Q: What does PET-OMat-S (machine-learned potential) give for Ca3Au3PSb2 [P-6]?
A: The formation energy is -0.77 eV/atom.

Task: estimate the PBE+D4 result for the KF(001) surface [Fm-3m] (film 16.0 angstroms in thickness) (remark: doubtful: it includes the strain energy of another functional's geometry).
Answer: E_surf 0.22 J m⁻²

Task: estimate the PBEsol result for a (100) slab of K2Au3 (thickness ≈ 7 Å, Ni substituted for the outermost Au).
Answer: average nearest-neighbour interatomic distance 2.720 Å, vertical distance between the top and bottom atoms 5.054 Å and distance from a substituent to the closest unsubstituted atom of the slab 2.453 Å

Task: estimate the PBE result for SnGe3Si8 [P3m1].
Answer: lattice parameter a 3.986 Å and c-axis lattice parameter 19.58 Å

Q: What does PBEsol give for Sn2GeSi3N8 [Pm]?
A: The cell volume per atom is 12.4 Å3/atom.

Task: estimate the MACE-MPA-0 (machine-learned potential) result for CsICl2 [R-3m].
Answer: cell volume per atom 39.1 Å3/atom
In the lab, it shows a volume of 35.27 Å³/atom (diffraction).

Q: What does rev-vdW-DF2 give for a two-dimensional (2D) nanosheet of ordered W0.5Mo0.5O3 [Pm] (N = 2 layers)?
A: The energy of cleavage is 0.32 J m⁻².

Task: estimate the LDA result for the AuPdSn2(11-20) surface [P-3m1] (film 8.4 angstroms in thickness) (remark: doubtful: it includes the strain energy of another functional's geometry).
Answer: E_surf 1.15 J m⁻²

Q: What does r2SCAN+rVV10 give for a chlorine-on-iodine substitution (Cl_I) (next to 3 Mn) in PbMnI4 [R-3m] (site fraction 1/16)?
A: The total spin magnetic moment of the cell is 20 μB and the maximum local spin moment is 4.569 μB.

Task: estimate the MACE-MPA-0 (machine-learned potential) result for NiCuAl [I4mm].
Answer: Voigt–Reuss–Hill shear modulus 37.60 GPa, Young's modulus E in the Hill approximation 103.8 GPa, c11 149.1 GPa, c12 147.1 GPa, c13 128.9 GPa and c33 203.2 GPa

Task: estimate the MACE-MPA-0 (machine-learned potential) result for the Ta3CN2(010) surface [Amm2] (film 9.2 angstroms in thickness).
Answer: E_surf 2.33 J m⁻²

Q: What does PBE0@PBE give for the (100) surface of Ga5As4Sb [Imm2] (4.1 Å film)?
A: The calculated electronic band gap is 2.71 eV.

Q: What does PBE+D3(BJ)-ATM give for the rock-salt KCl(110) surface (film 20.3 angstroms in thickness)?
A: The valence band maximum below the vacuum level is 5.80 eV.
Measurements on KCl (Fm-3m) find an ionisation energy of 8.6 eV (slow-electron absorption).

Q: What does HSE06@PBE give for ordered Sn0.5Si0.5O2 [Pmn21]?
A: The calculated direct band gap is 3.540 eV.

Q: What does HSE06@PBE give for a (10-10) film of Al6C3SeS2 (about 10 Å thick ({11-20} on the underlying hexagonal axes))?
A: The valence band maximum below the vacuum level is 5.31 eV.

Task: estimate the PBE result for a sheet of InCr2FeO4Cl4 (remark: not the ground state; doubtful).
Answer: vacuum work function 6.01 eV

Q: What does LDA give for Zr2VZn3 [R-3m] (remark: doubtful: it includes the strain energy of another functional's geometry)?
A: The mixing energy relative to ZrV2 and ZrZn2 in the Fd-3m structure is 46.80 meV/atom.

Task: estimate the HSE06 result for In2SiGeO7 [Cm].
Answer: calculated electronic band gap 4.49 eV

Q: What does PBEsol give for I substituting for Te (site 2 of 3) in Cd2Zn3Te5 [I-4m2] (20% I)?
A: The lattice parameter a is 4.408 Å, the c-axis lattice parameter is 33.09 Å, the average distance from the dopant site to its 4 nearest neighbors is 2.984 Å and the volumetric strain based on volume per atom is 5.949 %.

Task: estimate the PBE+D3(BJ) result for a two-dimensional (2D) nanosheet of ZnPTe3 [C2/m] (N = 2 layers).
Answer: average nearest-neighbour interatomic distance 2.491 Å, vertical distance between the top and bottom atoms 10.58 Å and average spacing between adjacent layers 6.980 Å

Task: estimate the PBE result for the Hg2MgSeTe2(100) surface [I-4m2] (film 9.2 angstroms in thickness).
Answer: valence band maximum below the vacuum level 5.34 eV

Q: What does PET-OMat-S (machine-learned potential) give for orthorhombic PtSi [Pnma]?
A: The cell volume per atom is 15.3 Å3/atom.
Measurements on it find a volume of 14.95 Å³/atom (diffraction).

Task: estimate the AM05 result for the PtPdGe2(100) surface [Pmn21] (film 3.7 angstroms in thickness).
Answer: electronic density of states near the Fermi level (within about 0.2 eV) 0.423 states/eV per atom

Q: What does PBE+D3 give for a neutral gallium-on-arsenic antisite (Ga_As) (site 3 of 6) in InGa2As3 [P3m1] (36-atom simulation cell) (remark: doubtful: the moment doesn't fit the electron count, so bands are partly filled on this k-mesh)?
A: The total spin magnetic moment of the cell is 1.52 μB and the maximum local spin moment is 0.285 μB.